Computed values

| compound | space group | system | functional | remark | result | measured |
|---|---|---|---|---|---|---|
| Al₂GaB₃N₆ | P3m1 | shear strain of +1.5% between the [11-20] and [1-100] directions | DFT (PBEsol) | - | wavenumber of the lowest-lying optical phonon at the Brillouin zone centre (negative if imaginary) 103.4 cm^-1; direction-averaged optical dielectric constant 5.089; n_avg (long-wavelength limit, mean over directions) 2.256 | - |
| Sn2SiGe7C10 | C2 | +0.75% shear strain between [100] and [001] | GFN1-xTB (tight binding) | - | me* 0.52 mₑ | - |
| chalcopyrite InCuSe₂ | I-42d | - | MACE-MPA-0 (machine-learned potential) | - | volume per atom 25.4 Å³ per atom | volume = 24.29 Å³/atom (diffraction) |
| ScAl3O6 | R3 | - | DFT (PBE) | doubtful: it includes the strain energy of another functional's geometry | heat of formation -3.24 eV per atom | - |
| LuYF₆ | P2/m | - | optB88-vdW | - | me* 0.55 mₑ | - |
| KN₃ | P4/mmm | lattice fixed to that of RbN₃ | DFT (r2SCAN) | - | computed lowest direct bandgap 4.029 eV | - |
| Ga₂CuInO₄ | P-6m2 | (10-10)-plane biaxial strain: -0.8% | DFT (PBE) | - | computed E_gap 0.00 eV | - |
| InCuAg₂Au | R3m | at a pressure of 6 GPa | revTPSS | doubtful | density of states within about 0.2 eV of the Fermi energy 0.262 states/eV per atom | - |
| Ba6SnSiO10 | I-42m | - | DFT (PBE) | - | me* 0.56 mₑ | - |
| hcp Cd | - | - | LAK | - | computed E_gap 0.00 eV | band gap = 0 eV (a metal, no gap) |
| Mo₂W₅ | C2/m | (010)-plane biaxial strain: -0.8% | DFT (PBE) | - | computed E_gap 0.00 eV | - |
| ZrHfO₄ | Pc | under uniaxial strain of -2% in the [010] direction | HSE06@PBE | - | computed E_gap 5.94 eV | - |
| Co₃Pd | Pmmm | - | DFT (PBEsol) | - | density 10.15 g/cc; mean nearest-neighbour (NN) spacing 2.416 Å; length of lattice vector a 2.571 Å; cell length b 3.480 Å; unit-cell parameter c 5.178 Å; average distance from the Co site to its 12 nearest neighbors 2.527 Å | - |
| rock-salt MgS | Fm-3m | - | AM05 | - | me* 0.34 mₑ | - |
| AlInO₃ | R32 | under uniaxial strain of +0.75% in the [1-100] direction | DFT (PBEsol) | - | volume per atom 10.6 Å³ per atom | - |
| PbCaO₃ | I4/mcm | - | HSE06@PBE | - | computed lowest direct bandgap 0.960 eV | - |
| SiGe₃N₄O₂ | P1 | - | GW (G₀W₀@PBEsol) | - | computed E_gap 5.02 eV | - |
| GeSi₁₁ | Cm | lattice fixed to that of SnSi₁₁ | GFN1-xTB (tight binding) | - | hole conductivity effective mass (directional harmonic mean) 0.286 mₑ | - |
| AlAsO₄ | P-42₁m | - | PET-OMat-S (machine-learned potential) | - | volume per atom 9.4 Å³ per atom | AlAsO4 (P3121): volume = 13.63 Å³/atom (293 K, diffraction) |
| klockmannite CuSe | P63/mmc | +2.4% biaxial strain in the (0001) plane | DFT (r2SCAN) | - | computed E_gap 0.00 eV | - |
| AlInP₂ | P3m1 | (0001)-plane biaxial strain: -0.5% | PBE+D3(BJ) | - | computed E_gap 1.28 eV | In0.5Al0.5P (zincblende random alloy, F-43m): smallest direct gap = 2.6 eV (film, low-temperature optical absorption) |
| NaLiI6O16 | P-4 | +1.6% biaxial strain in the (100) plane | DFT (PBE) | doubtful: the cells may differ in a second way, such as a distortion that only some of them made, so their differences needn't come from the stated change | density 4.296 g/cc; mean nearest-neighbour (NN) spacing 1.887 Å; distance from lithium to the closest atom in its first coordination shell 2.163 Å; first-shell Li bond distance (max.) 2.173 Å; lattice strain perpendicular to the (100) planes -0.643 % | - |
| Al₂GaSb₃ | Cc | - | PET-MAD-S 1.6 (machine-learned potential) | - | total energy with respect to the Imm2-ordered phase -0.075 meV atom⁻¹ | - |
| AlB₃N₄ | Imm2 | - | PBE+D3(BJ) | - | length of lattice vector a 2.640 Å; unit-cell parameter c 4.709 Å; density 2.432 g/cc; mean nearest-neighbour (NN) spacing 1.500 Å | - |